DFT results

DFT (LDA) predicts that KBiF4 [I41/amd] has a calculated electronic band gap of 4.45 eV.
DFT (LDA) predicts that AlCsSeS [Ama2, No. 40] (under uniaxial strain of +0.5% in the [001] direction) has a calculated electronic band gap of 2.94 eV.
In experiments on Zr3N4 (I-43d), the band gap is 1.6 eV (cubic (c-Zr3N4)). GAM gives c-Zr3N4 [I-43d] a calculated electronic band gap of 0.89 eV.
r²SCAN+D3(BJ) gives PS [C2/c, No. 15] (under 3 GPa) a calculated electronic band gap of 1.74 eV.
MS2 gives Ti2Al3 [Fdd2] a calculated electronic band gap of 0.00 eV.
DFT (r2SCAN) predicts that CuPd2Sc [P4/mmm, No. 123] has a calculated electronic band gap of 0.00 eV.
sX-LDA predicts that BaLaZn2Si2 [P-3m1] (+1% biaxial strain in the (0001) plane) has a calculated electronic band gap of 0.00 eV.
DFT (LDA) gives Nb3VO10 [Pm] a calculated electronic band gap of 1.76 eV.
HISS gives V2TaSn [Cmcm] (on the lattice of Ti2TaSn) a calculated electronic band gap of 0.00 eV.
HISS gives Bi2SnZn [I-42d, No. 122] (under uniaxial strain of +0.75% in the [001] direction) a calculated electronic band gap of 0.00 eV.
hybrid DFT (HSE06) gives RbAlTe2 [I4/mcm] (on the lattice of KAlTe2) a calculated electronic band gap of 2.54 eV.
hybrid DFT (HSE06) predicts that TiMo2Si3 [Amm2, No. 38] (under uniaxial strain of +1.5% in the [010] direction) has a calculated electronic band gap of 0.00 eV.
Experimentally, IrTiGe (Pnma) has a band gap of 0 eV (a metal, no gap). rVV10 gives IrTiGe [P-6m2, No. 187] a calculated electronic band gap of 0.00 eV.
When In0.5Al0.5P (zincblende random alloy, F-43m) is measured, the smallest direct gap is 2.6 eV (film, low-temperature optical absorption). DFT-PBEsol predicts that CuPt-ordered InAlP2 [R3m] (+2% uniaxial strain along [0001], other dimensions held) has a calculated electronic band gap of 1.19 eV.
Measurements on PbSbO2I (alloy, I4/mmm) find a band gap of 2.48 eV (UV/Vis diffuse reflectance). hybrid DFT (HSE06) predicts that PbSbO2I [P21/m, No. 11] has a calculated electronic band gap of 3.04 eV.
DSH+SOC gives I2Cl [C2] a calculated electronic band gap of 2.19 eV.
When unstrained Ag3AuSe2 (I4132) is measured, the band gap is 0.9 eV (powder, diffuse reflectance). r²SCAN-L predicts that Ag3AuSe2 [R32] (+2% uniaxial strain along [11-20]) (remark: doubtful: the gap is so narrow that the bands may be crossed or inverted) has a calculated electronic band gap of 0.10 eV.
DD-r²SCANH predicts that TiAg2Li2S4 [I-42m, No. 121] has a calculated electronic band gap of 2.92 eV.
PBEsol+DMFT gives RuTa5 [Cmmm, No. 65] a calculated electronic band gap of 0.00 eV.
DFT (r2SCAN) predicts that BaY2Si6 [R-3m] has a calculated electronic band gap of 0.00 eV.
In experiments on LuN (rock-salt, Fm-3m), the band gap is 1.55 eV. r²SCAN-L predicts that zinc-blende lutetium mononitride has a calculated electronic band gap of 2.35 eV.
hybrid DFT (HSE06) predicts that Y4As3Sb [Cmmm] (on the lattice of Sc4As3Sb) has a calculated electronic band gap of 0.00 eV.
DD-RSH-CAM gives Ca3SrNb2O9 [P-3m1] a calculated electronic band gap of 5.95 eV.
In experiments on unstrained Sr2CuO3 (Immm), the optical gap is 1.5 eV (roughly, the absorption edge, at an unstated temperature). HSE12 gives distrontium cuprate (Sr2CuO3) [Immm, No. 71] (biaxial ε∥ = -1.2%, (001) plane) a calculated electronic band gap of 0.00 eV.